Computed values

Cu7Ge2 in P-62m was studied in PBEsol, where its shear modulus equals 42 GPa and its E-modulus equals 116 GPa.
TaTi3Hf3CoO16 in P1, triclinic was studied in r²SCAN+rVV10, where its shear modulus equals 68 GPa and its E-modulus equals 185 GPa.
Within r2SCAN, CoMgO2 in P3m1, trigonal is found to have a shear modulus of 48 GPa and an E-modulus of 130 GPa.
Within r2SCAN, NdCrB2O6 in R-3, rhombohedral is found to have a shear modulus of 64 GPa and an E-modulus of 170 GPa.
InCd in P4/mmm, tetragonal was studied in r²SCAN+rVV10, where its shear modulus equals 4 GPa and its E-modulus equals 13 GPa.
Within r2SCAN, shcherbinaite (V2O5) is found to have a shear modulus of 35 GPa and an E-modulus of 88 GPa.
Ni10Ge3O16 in R-3m, rhombohedral was studied in r²SCAN+U, where its shear modulus equals 96 GPa and its E-modulus equals 248 GPa.
Within r2SCAN, SnMg2Li6S6 in R-3, rhombohedral is found to have a shear modulus of 33 GPa and an E-modulus of 83 GPa.
Cu4Mg2Li5Ge4 in F-43m, cubic was studied in r²SCAN+rVV10, where its shear modulus equals 49 GPa and its E-modulus equals 119 GPa.
TaNi2La3O9 in P2_1/c, monoclinic was studied in r²SCAN+U, where its shear modulus equals 72 GPa and its E-modulus equals 187 GPa.
Within r2SCAN, Ti5Si4 in Pnma, orthorhombic is found to have a shear modulus of 102 GPa and an E-modulus of 249 GPa. Measurements on Ti5Si4 (P41212) find a Young's modulus of 241 GPa (polycrystal, nanoindentation at 50 mN).
ScMgTiB6 in P6/mmm was studied in r2SCAN, where its shear modulus equals 174 GPa and its E-modulus equals 402 GPa.
Within r2SCAN, Sc5Zr4TiCo5Ni5As10 in R3m is found to have a shear modulus of 83 GPa and an E-modulus of 209 GPa.
InAl2BiSb2 in Imm2 was studied in r²SCAN+rVV10, where its shear modulus equals 26 GPa and its E-modulus equals 67 GPa.
Within r2SCAN, Ti4VC4N in I4/m is found to have a shear modulus of 200 GPa and an E-modulus of 480 GPa.
PbReO4F in P-1 was studied in r²SCAN+rVV10, where its shear modulus equals 11 GPa and its E-modulus equals 28 GPa.
Within r2SCAN, PbPt2S3 in P41212 is found to have a shear modulus of 15 GPa and an E-modulus of 42 GPa.
Ca3GeSe4 in R-3m was studied in r²SCAN+rVV10, where its shear modulus equals 38 GPa and its E-modulus equals 92 GPa.
W3Ti2ScC6 in R3m, rhombohedral was studied in r2SCAN, where its shear modulus equals 211 GPa and its E-modulus equals 515 GPa.
Within r2SCAN, NbTiCa2O6 in P2_1/c, monoclinic is found to have a shear modulus of 99 GPa and an E-modulus of 252 GPa.
MgTe in R-3m was studied in r²SCAN+rVV10, where its shear modulus equals 27 GPa and its E-modulus equals 68 GPa.
Within r2SCAN, Os2Y in Fd-3m, cubic is found to have a shear modulus of 29.6 GPa and an E-modulus of 84.9 GPa.
YScTe2 in R-3m was studied in r2SCAN, where its shear modulus equals 29 GPa and its E-modulus equals 75 GPa.
MnGeO4 in Pmmm, orthorhombic was studied in r2SCAN, where its shear modulus equals 139 GPa and its E-modulus equals 353 GPa.
Within r2SCAN, CuTaSi in I4/mmm, tetragonal is found to have a shear modulus of 107 GPa and an E-modulus of 274 GPa.
Al3O7P in R3m, rhombohedral was studied in r2SCAN, where its shear modulus equals 96 GPa and its E-modulus equals 246 GPa.
Within r²SCAN+U, V2HgO6 in Pbcn, orthorhombic is found to have a shear modulus of 36 GPa and an E-modulus of 99 GPa.
AlRu2Fe2Si3 in Pn-3m, cubic was studied in r2SCAN, where its shear modulus equals 132 GPa and its E-modulus equals 339 GPa.
Within r2SCAN, Ag2LiSbSeS3 in P2_1/c, monoclinic is found to have a shear modulus of 10 GPa and an E-modulus of 26 GPa.
Ca3SbBO3 in P6_3/mmc, hexagonal was studied in r2SCAN, where its shear modulus equals 46 GPa and its E-modulus equals 112 GPa.
Within r2SCAN, AuO in P4_2/mmc, tetragonal is found to have a shear modulus of 11 GPa and an E-modulus of 31 GPa.
YTb4N3 in R-3m, rhombohedral was studied in r2SCAN, where its shear modulus equals 42 GPa and its E-modulus equals 109 GPa.